NbMoSe₂Te₂ (P6̄m2), bismuth substituting for tellurium (Bi_Te), substitution level 1/8
functional: LDA
density of electronic states g(E) within roughly 0.4 eV on either side of the Fermi level: 0.422 states/eV per atom

CoAl2 (P-3m1), Ga substituting for Al, 25% Ga
functional: LDA
density of electronic states g(E) within roughly 0.4 eV on either side of the Fermi level: 0.684 states/eV per atom
DOS spin polarization near E_F: -7.10 %
net magnetic moment of the simulation cell (spin only): 0.542 Bohr magnetons
largest local spin magnetic moment μ_spin: 0.333 Bohr magnetons

TaWMoN3 (P3m1), neutral C interstitial, 24-atom cell
functional: PBE
density of electronic states g(E) within roughly 0.4 eV on either side of the Fermi level: 0.352 states/eV per atom

Li₂MgPb (Fm3̄m), neutral lead vacancy (V_Pb), 32-site supercell
functional: PW91
remark: doubtful
density of electronic states g(E) within roughly 0.4 eV on either side of the Fermi level: 0.262 states/eV per atom

Sn2Cu5Te7 (C2), In substituting for Cu (site 2 of 3), 20% In
functional: PBE
density of electronic states g(E) within roughly 0.4 eV on either side of the Fermi level: 0.317 states/eV per atom

Nb2W3 (Fmmm), neutral W vacancy (14-fold site), 35-atom cell
functional: r2SCAN
density of electronic states g(E) within roughly 0.4 eV on either side of the Fermi level: 0.620 states/eV per atom

Pd₆GeSi₂ (P31m), neutral palladium vacancy (V_Pd) (4-fold site), 27-site supercell
functional: PBEsol
density of electronic states g(E) within roughly 0.4 eV on either side of the Fermi level: 0.234 states/eV per atom

ordered TiSi₀.₇₅Ge₀.₂₅ (Pmmm), niobium substituting for titanium (Nb_Ti) (site 1 of 2), dopant: Nb, 12.5%
functional: PBEsol
density of electronic states g(E) within roughly 0.4 eV on either side of the Fermi level: 0.610 states/eV per atom

covellite copper(II) sulfide (P6₃/mmc)
functional: PBEsol
density of electronic states g(E) within roughly 0.4 eV on either side of the Fermi level: 0.329 states/eV per atom

GeSSe (P3̄m1), indium substituting for germanium (In_Ge) (next to 6 Se), dopant: In, 7.14%
functional: r²SCAN+D3(BJ)
density of electronic states g(E) within roughly 0.4 eV on either side of the Fermi level: 0.186 states/eV per atom

Ca₃LaSi₈ (P4̄m2), aluminum substituting for silicon (Al_Si) (site 1 of 4), dopant: Al, 12.5%
functional: PBE
density of electronic states g(E) within roughly 0.4 eV on either side of the Fermi level: 0.298 states/eV per atom

Li₅Sn₂ (R3̄m), neutral lithium vacancy (V_Li) (next to 4 Li and 4 Sn), 28-site supercell
functional: PBE
density of electronic states g(E) within roughly 0.4 eV on either side of the Fermi level: 0.197 states/eV per atom

silver (Im3̄m)
functional: r²SCAN+D3(BJ)
remark: doubtful
density of electronic states g(E) within roughly 0.4 eV on either side of the Fermi level: 0.255 states/eV per atom

MoSi5C6 (Cm)
functional: RPBE
density of electronic states g(E) within roughly 0.4 eV on either side of the Fermi level: 0.265 states/eV per atom

Ti3IrSi4 (Pm), Ga substituting for Si (site 1 of 4), 6.25% Ga
functional: r2SCAN
density of electronic states g(E) within roughly 0.4 eV on either side of the Fermi level: 0.513 states/eV per atom

ThPd₄Al₈ (I4/mmm)
functional: r2SCAN
density of electronic states g(E) within roughly 0.4 eV on either side of the Fermi level: 0.319 states/eV per atom

WTiSiGe (Pmm2)
functional: r2SCAN
density of electronic states g(E) within roughly 0.4 eV on either side of the Fermi level: 0.409 states/eV per atom

HfN (P63/mmc), under -3% of biaxial strain in the (0001) plane
functional: r2SCAN
density of electronic states g(E) within roughly 0.4 eV on either side of the Fermi level: 0.261 states/eV per atom

WVN₂ (P6₃/mmc), neutral boron interstitial defect (Bᵢ), 32-site supercell
functional: PBE
density of electronic states g(E) within roughly 0.4 eV on either side of the Fermi level: 0.320 states/eV per atom

PbGe (F4̄3m), aluminum substituting for lead (Al_Pb), dopant: Al, 25%
functional: LDA
density of electronic states g(E) within roughly 0.4 eV on either side of the Fermi level: 0.292 states/eV per atom

AgBeP (P4/nmm)
functional: PBE
density of electronic states g(E) within roughly 0.4 eV on either side of the Fermi level: 0.067 states/eV per atom

TaNb3S4Se4 (P3m1)
functional: rev-vdW-DF2
remark: doubtful
density of electronic states g(E) within roughly 0.4 eV on either side of the Fermi level: 0.691 states/eV per atom

TaNbC (P3m1), neutral oxygen interstitial defect (Oᵢ), 27-site supercell
functional: SCAN
density of electronic states g(E) within roughly 0.4 eV on either side of the Fermi level: 0.368 states/eV per atom

α-cobalt
functional: PBE
density of electronic states g(E) within roughly 0.4 eV on either side of the Fermi level: 0.982 states/eV per atom
DOS spin polarization near E_F: -59.73 %
largest local spin magnetic moment μ_spin: 1.619 Bohr magnetons
directionally averaged bare plasma frequency: 6.283 eV
unscreened plasma energy in the basal plane: 6.083 eV
ω_p ∥ c: 6.664 eV
experiment: ordered moment = 1.71 μB (powder, for Co), plasma energy = 3.97 eV (Drude fit by eye to infrared optical constants)

ordered Hf₀.₆Zr₀.₄N (C2/m), oxygen substituting for nitrogen (O_N) (site 3 of 3), dopant: O, 10%
functional: PW91
density of electronic states g(E) within roughly 0.4 eV on either side of the Fermi level: 0.315 states/eV per atom

hP12-WB2 (P63/mmc)
functional: revTPSS
density of electronic states g(E) within roughly 0.4 eV on either side of the Fermi level: 0.276 states/eV per atom

RuPtCu₂Al₄ (Cmm2)
functional: r²SCAN+rVV10
density of electronic states g(E) within roughly 0.4 eV on either side of the Fermi level: 0.085 states/eV per atom

GaBNSb (R3m), neutral boron vacancy (V_B), 28-site supercell
functional: rev-vdW-DF2
density of electronic states g(E) within roughly 0.4 eV on either side of the Fermi level: 0.121 states/eV per atom

rock-salt lanthanum arsenide, tin substituting for arsenic (Sn_As), dopant: Sn, 25%
functional: PBE
remark: doubtful
density of electronic states g(E) within roughly 0.4 eV on either side of the Fermi level: 0.442 states/eV per atom

vanadium disulfide (P3̄m1)
functional: PBE
density of electronic states g(E) within roughly 0.4 eV on either side of the Fermi level: 0.601 states/eV per atom

Pt₄Pd (C2/m), nickel substituting for platinum (Ni_Pt) (next to 2 Pd and 10 Pt), +0.5% (001) biaxial strain ({311} of the parent cubic lattice), 12.5% Ni-doped
functional: PBEsol
density of electronic states g(E) within roughly 0.4 eV on either side of the Fermi level: 1.485 states/eV per atom
DOS spin polarization near E_F: -13.89 %
net magnetic moment of the simulation cell (spin only): 1.83 Bohr magnetons
largest local spin magnetic moment μ_spin: 0.752 Bohr magnetons

InAlPSb (R3m)
functional: AM05
density of electronic states g(E) within roughly 0.4 eV on either side of the Fermi level: 0.410 states/eV per atom